Calculated properties

compound & symmetry & system & method & result & experiment \\
\hline
Ca2Co17 & R-3m & - & DFT-r2SCAN & maximum magnetic moment on an individual atom 2.00 Bohr magnetons; saturation magnetization 1.46 T; Fermi-level spin polarization magnitude 63 %; energy by which FM order is favored over the best competing order 95 meV per magnetic atom & - \\
ferroelectric KDP (potassium dihydrogen phosphate) & - & - & DFT-HSE06 & calculated energy gap 7.42 eV & KH2PO4 (tetragonal paraelectric, I-42d): band gap 7.6 eV \\
Ac₃SbTe₃ & No. 198 & - & DFT-HSE06 & calculated energy gap 1.37 eV & - \\
Bi14WO24 & P1 & - & DFT-r2SCAN & calculated energy gap 3.15 eV & - \\
Ba13Au14Bi14 & P-3m1 & - & DFT-r2SCAN & magnetization M 0.00 μB/atom & - \\
Zr2Se3S3 & P21/m & - & DFT-HSE06 & calculated energy gap 0.98 eV & - \\
LaAcO3 & P3m1 & - & r2SCAN+rVV10 & ρ_calc 8.00 g/cm3; decomposition energy (negative if stable) 8 meV/atom; cohesive energy 7.01 eV atom⁻¹ & - \\
Sc2O2Se & P63/mmc & - & r2SCAN+rVV10 & ρ_calc 4.70 g/cm3; decomposition energy (negative if stable) -13 meV/atom; cohesive energy 6.65 eV atom⁻¹ & - \\
Cu₁₆Cd₈RuSi₇Te₈S₂₄ & No. 8 & (112̄) face & DFT-r2SCAN & specific surface energy 0.46 J/m2 & - \\
Ti₅SiSb₃ & No. 63 & - & DFT-r2SCAN & magnetization M 0.00 μB/atom & - \\
Rh₂In₃Sb & No. 42 & (001) face, sites: 2 & RPA, on RPBE's structures & RPA adsorption energy of CO -0.53 eV & - \\
SrRuSi & No. 129 & - & DFT-PBEsol & rigidity modulus 30 GPa; E 70 GPa & - \\